Simulation summary

According to DFT (LDA), orthorhombic calcium manganite (remark: not the ground state) has a calculated energy band gap of 0.17 eV. As measured, CaMnO3 (Pnma) has a band gap of 1.55 eV (onset of optical conductivity).
At the DFT-PBEsol level, HgTe in F-43m shows a calculated energy band gap of 0.00 eV. Experimentally, HgTe (F-43m) has a band gap of 0.0 eV (300 K).
According to DFT-r2SCAN, VRuBi₂O₆ in #123 (8 GPa) (remark: doubtful) has a DOS near EF (about ±0.2 eV) of 0.487 states/eV per atom, a spin polarization near the Fermi level of 82.18 % and a largest single-site spin moment (m_max) of 1.113 Bohr magnetons.
At the vdW-DF2 level, Cd₃S₂Se in #8 shows a conduction-band effective mass of 0.07 m0.
At the DFT-r2SCAN level, NiSb2 in Pnnm (+1.6% biaxial strain in the (010) plane) shows a maximum distance from Sb to its first-shell neighbors of 2.905 Å and a lattice strain perpendicular to the (010) planes of -0.763 %.
At the DFT-PBE level, SnZrBa₂O₆ in #225 (+0.75% [111] uniaxial strain) shows a conduction-band effective mass of 0.46 m0.
According to MACE-MPA-0 (machine-learned potential), Ga₂Mn₃V₃N₂ in #115 (-1.5% (110) biaxial strain) has a V/N of 11.7 Å³/atom.
At the DFT-PBEsol level, SnSrCO in #156 shows a unit-cell parameter a of 3.742 Å, a cell parameter along the c axis of 6.150 Å, a D_calc of 5.218 g/cc and a mean distance to the closest neighbouring atom of 2.191 Å.
At the DFT (LDA) level, ZrSSe in R3m shows a V/N of 22.2 Å³/atom.
According to SevenNet-l3i5+D3(BJ) (machine-learned potential), Li₈GeO₆ in #148 has a GH of 67.25 GPa, a modulus of elasticity (Hill average) of 165.6 GPa, a C11 of 191.6 GPa, a C12 of 68.75 GPa, a C13 of 51.48 GPa and a C33 of 198.1 GPa.
At the PET-OMat-S (machine-learned potential) level, NiNbGe₂Si₂ in #5 (remark: without LO-TO splitting) shows a highest optical phonon frequency at Γ of 347 cm⁻¹.
At the DFT-PBEsol level, Hf₃SiO₈ in #10 (12 GPa) shows a maximum distance from O to its first-shell neighbors of 2.062 Å and a change in cell volume of -4.747 %.
According to DFT-PBEsol, Mn₂RbKF₆ in #225 has a heat of formation of -2.55 eV/atom.
At the DFT-PBEsol level, TaSiC₂ in #156 (P3m1-ordered, unlike-pair fraction 25%) shows a D_calc of 7.967 g/cc, a mean distance to the closest neighbouring atom of 1.961 Å, a unit-cell parameter a of 3.204 Å and a cell parameter along the c axis of 21.85 Å.
According to DFT-r2SCAN, PdPtSi in #129 (remark: doubtful: it includes the strain energy of another functional's geometry) has an energy per atom referenced to the F4̄3m atomic arrangement of 8.018 meV atom⁻¹.
According to PBE+SOC, MgCaAsCl in #25 has a heat of formation of -1.34 eV/atom.
According to DFT (LDA), selenium (Se) in #152 has a calculated energy band gap of 0.34 eV. As measured, it has a band gap of 1.8 eV (grey (trigonal)).
At the rev-vdW-DF2 level, Al₃B₃N₅P in #187 shows a unit-cell parameter a of 2.983 Å, a cell parameter along the c axis of 20.84 Å, a D_calc of 2.216 g/cc and a mean distance to the closest neighbouring atom of 1.722 Å.
According to optB88-vdW, ordered Si₀.₅Ge₀.₅ in #156 has a heat of formation of 0.05 eV/atom.
According to DFT-PBEsol, ZrSiC₂ in #160 (+1.2% (0001) biaxial strain) (remark: without LO-TO splitting) has a highest optical phonon frequency at Γ of 758 cm⁻¹.
According to SevenNet-l3i5 (machine-learned potential), Mg3Zn2O5 in C2/m has a V/N of 9.9 Å³/atom.
At the SevenNet-0 (machine-learned potential) level, rutile MgF2 in P42/mnm (-3% uniaxial strain along [100]) (remark: without LO-TO splitting) shows a highest optical phonon frequency at Γ of 476 cm⁻¹. Experiment gives unstrained MgF2 (rutile, P42/mnm) a highest zone-centre phonon of 511.2 cm⁻¹ (single crystal, 300 K, Raman spectroscopy).
At the HSE06@PBE level, LaAgO₂ in #166 shows a calculated lowest direct bandgap of 4.472 eV.
According to DFT-r2SCAN, TiZr₂HfO₈ in #8 (+1.5% (010) biaxial strain) has a strain energy of 5.862 meV atom⁻¹ and an average in-plane stress (tensile positive) of 4.728 GPa.